Calculated properties

DFT-r2SCAN gives MoV2 [No. 164] a B0 of 219 GPa.

r²SCAN, with independent particles predicts that ReMoSi2 [No. 4] has a film extinction coefficient at 193 nm of 2.31, a film refractive index at 193 nm of 2.94 and a layer thickness d (OD = 3, λ = 193 nm) of 43 nm.

perturbation theory (r²SCAN) gives ordered Mg0.5Cd0.5Se2 [No. 14] (temperature: 600, bands: hse06, carriers: holes, doping: 19) a high-frequency dielectric constant used as input to AMSET of 7.6.

As measured, SiO2 (P42/mnm) has a thermal conductivity of 80 W/(m K) (single crystal, 295 K, time-domain thermoreflectance). DFT-r2SCAN gives stishovite (silicon dioxide) (temperature: 300) a c-axis lattice thermal conductivity at 300 K from the Boltzmann transport equation with r2SCAN of 119.55 W m⁻¹ K⁻¹.

DFT-HSE06 gives BeCd4Te5 [No. 82] a computed energy gap of 1.98 eV.

r²SCAN's bands fitted to HSE06's (with spin-orbit coupling) gives BeGeN2 [No. 33] a SOC-included HSE06 gap of the input bands of 5.03 eV.

DFT-r2SCAN predicts that Cu2PmBS4 [No. 121] (remark: 4f moments left out) has a magnetization M of 0.00 μB/atom.

r²SCAN, for the best-conducting or the mean polarisation gives Al3Ca2Si5 [No. 6] (remark: above a zero of ε1 at 1.27 eV that is too damped to count) a lowest plasmon excitation energy (polarization-averaged or polarized along the best-conducting direction) of 14.87 eV.

DFT-r2SCAN predicts that Ni4LiO5 [No. 12] has an E_form of -1.32 eV per atom.

r²SCAN+rVV10 predicts that LiBiTe2 [R-3m] has a B0 of 34 GPa.

DFT-r2SCAN gives Ca2N [Pbcn] a modulus of elasticity in shear of 34 GPa and an elastic modulus of 84 GPa.

r²SCAN+rVV10 gives Ba3P [No. 166] a majority-minus-minority spin polarisation of the current of 0.00 %, a root mean square Fermi velocity of 1.82 10⁵ m/s, a smallest principal plasma frequency of 0.06 eV, a resistivity scaling figure of merit ρ0 × λ of 409.8 10⁻¹⁶ Ω m², a resistivity × electron MFP, best axis of 276.1 10⁻¹⁶ Ω m² and an unscreened plasma frequency along a of 0.60 eV.